{"compound": "YSc6InN8 (yttrium scandium indium nitride)", "space_group": "Cmmm, orthorhombic", "method": "PET-OMAD-S (machine-learned potential)", "remark": "without LO-TO splitting", "highest Γ-point phonon frequency [cm^-1]": 657}
{"compound": "Hf3Zr4N7", "space_group": "C2/m", "method": "PET-OMat-S (machine-learned potential)", "remark": "without LO-TO splitting", "highest Γ-point phonon frequency [cm^-1]": 507}
{"compound": "hexagonal tungsten mononitride", "space_group": "P-6m2, hexagonal", "method": "PET-MAD-S 1.6 (machine-learned potential)", "remark": "without LO-TO splitting", "highest Γ-point phonon frequency [cm^-1]": 443}
{"compound": "Rb2CaSnBr6 (rubidium calcium tin bromide)", "space_group": "P4/mmm, tetragonal", "method": "PET-OMat-S (machine-learned potential)", "remark": "without LO-TO splitting", "highest Γ-point phonon frequency [cm^-1]": 191}
{"compound": "intermetallic LiIrAl2", "space_group": "Fm-3m, cubic", "system": "on the lattice of LiIrGa2", "method": "MACE-MPA-0 (machine-learned potential)", "remark": "without LO-TO splitting", "highest Γ-point phonon frequency [cm^-1]": 424}
{"compound": "intermetallic ThGa2", "space_group": "P6/mmm, hexagonal", "system": "+1.5% biaxial strain in the (0001) plane, other dimensions held", "method": "DFT (r2SCAN)", "remark": "without LO-TO splitting", "highest Γ-point phonon frequency [cm^-1]": 247}
{"compound": "ordered AlP0.6As0.4", "space_group": "R3m, rhombohedral", "system": "-1% uniaxial strain along [0001]", "method": "DFT-PBE", "remark": "without LO-TO splitting", "highest Γ-point phonon frequency [cm^-1]": 451}
{"compound": "pyrite iridium(IV) selenide", "method": "DFT-PBE", "remark": "without LO-TO splitting", "highest Γ-point phonon frequency [cm^-1]": 225}
{"compound": "NbWTe4 (niobium tungsten telluride)", "system": "nanosheet, +1.5% biaxial strain in its plane", "method": "DFT-PBE", "remark": "without LO-TO splitting", "highest Γ-point phonon frequency [cm^-1]": 250}
{"compound": "Cd2AsCl", "space_group": "P3m1", "system": "at 4.5 GPa", "method": "PET-OMat-S (machine-learned potential)", "remark": "without LO-TO splitting", "highest Γ-point phonon frequency [cm^-1]": 220}
{"compound": "Ca3GeAs", "space_group": "Pm-3m", "method": "SevenNet-0 (machine-learned potential)", "remark": "without LO-TO splitting", "highest Γ-point phonon frequency [cm^-1]": 308}
{"compound": "Ba2HfCrO6 (barium hafnium chromium oxide)", "space_group": "P4/mmm, tetragonal", "method": "SevenNet-l3i5 (machine-learned potential)", "remark": "without LO-TO splitting", "highest Γ-point phonon frequency [cm^-1]": 525}
{"compound": "TiSiO4 (titanium orthosilicate)", "space_group": "Cmmm, orthorhombic", "method": "r2SCAN+D3(BJ)", "remark": "without LO-TO splitting", "highest Γ-point phonon frequency [cm^-1]": 884}
{"compound": "NbP (niobium monophosphide)", "space_group": "I4_1md, tetragonal", "system": "+0.8% biaxial strain in the (001) plane", "experiment": "unstrained NbP (I41md): highest zone-centre phonon = 391 cm⁻¹ (single crystal, Raman at room temperature)", "method": "DFT-PBEsol", "remark": "without LO-TO splitting", "highest Γ-point phonon frequency [cm^-1]": 388}
{"compound": "Li2Ga2SSe3", "space_group": "P3m1, trigonal", "method": "PBE+D3(BJ)", "remark": "without LO-TO splitting", "highest Γ-point phonon frequency [cm^-1]": 479}
{"compound": "2H-gallium monophosphide", "experiment": "GaP (F-43m): highest zone-centre phonon = 364.2 cm⁻¹ (far-infrared ellipsometry)", "method": "DFT-PBEsol", "remark": "without LO-TO splitting", "highest Γ-point phonon frequency [cm^-1]": 366}
{"compound": "intermetallic ScAg2In", "space_group": "Fm-3m, cubic", "method": "CHGNet 0.3.0 (machine-learned potential)", "remark": "without LO-TO splitting", "highest Γ-point phonon frequency [cm^-1]": 143}
{"compound": "B2NP", "space_group": "R3m, rhombohedral", "method": "DFT (LDA)", "remark": "without LO-TO splitting", "highest Γ-point phonon frequency [cm^-1]": 1006}
{"compound": "HfRuN2", "space_group": "P3m1", "method": "PET-OMat-S (machine-learned potential)", "remark": "without LO-TO splitting", "highest Γ-point phonon frequency [cm^-1]": 601}
{"compound": "AuGaSe2", "space_group": "P3m1", "method": "MACE-MPA-0 (machine-learned potential)", "remark": "without LO-TO splitting", "highest Γ-point phonon frequency [cm^-1]": 229}
{"compound": "TaW3CN3", "space_group": "P3m1, trigonal", "method": "PET-MAD-S 1.6 (machine-learned potential)", "remark": "without LO-TO splitting", "highest Γ-point phonon frequency [cm^-1]": 698}
{"compound": "WC-type molybdenum monophosphide", "system": "-3% biaxial strain in the (10-10) plane, other dimensions held", "experiment": "unstrained MoP (P-6m2): highest zone-centre phonon = 409 cm⁻¹ (single crystal, Raman at room temperature)", "method": "vdW-DF-cx", "remark": "without LO-TO splitting", "highest Γ-point phonon frequency [cm^-1]": 461}
{"compound": "ordered Zn0.5Mg0.5", "space_group": "P4/mmm, tetragonal", "method": "DFT-PBEsol", "remark": "without LO-TO splitting", "highest Γ-point phonon frequency [cm^-1]": 222}
{"compound": "CdSiN2", "space_group": "R3m, rhombohedral", "method": "DFT-PBEsol", "remark": "without LO-TO splitting", "highest Γ-point phonon frequency [cm^-1]": 1063}
{"compound": "Al7As6Sb", "space_group": "R3m, rhombohedral", "method": "PET-OMAD-S (machine-learned potential)", "remark": "without LO-TO splitting", "highest Γ-point phonon frequency [cm^-1]": 375}
{"compound": "TaNbP2", "space_group": "Imm2", "method": "PET-MAD-S 1.6 (machine-learned potential)", "remark": "without LO-TO splitting", "highest Γ-point phonon frequency [cm^-1]": 367}
{"compound": "hexagonal vanadium diboride", "system": "-0.8% uniaxial strain along [1-100]", "method": "DFT-PBE", "remark": "without LO-TO splitting", "highest Γ-point phonon frequency [cm^-1]": 942}
{"compound": "2H-tungsten(IV) selenide", "system": "-1.5% biaxial strain in the (0001) plane", "experiment": "unstrained WSe2 (P63/mmc): highest zone-centre phonon = 310 cm⁻¹ (resonant Raman scattering)", "method": "GFN1-xTB (tight binding)", "remark": "without LO-TO splitting", "highest Γ-point phonon frequency [cm^-1]": 316}
{"compound": "TiS2 (titanium disulphide)", "space_group": "P-3m1, trigonal", "method": "DFT (LDA)", "remark": "without LO-TO splitting", "highest Γ-point phonon frequency [cm^-1]": 386}
{"compound": "Pb2SnTiO6", "space_group": "P21/c", "method": "DFT-PBEsol", "remark": "without LO-TO splitting", "highest Γ-point phonon frequency [cm^-1]": 746}
{"compound": "TaB2 (tantalum diboride)", "space_group": "P6_3/mmc, hexagonal", "method": "SevenNet-0 (machine-learned potential)", "remark": "without LO-TO splitting", "highest Γ-point phonon frequency [cm^-1]": 826}
{"compound": "ordered In0.5Ga0.5Te", "system": "nanosheet", "method": "PET-OMat-S (machine-learned potential)", "remark": "without LO-TO splitting", "highest Γ-point phonon frequency [cm^-1]": 231}